First-principles data

When wurtzite-derived MgGeN<sub>2</sub> is calculated with DFT-PBEsol, the calculated band gap is 2.76 eV. Measurements on MgGeN2 (Pna21) find a band gap of 4.28 eV (film, optical transmittance).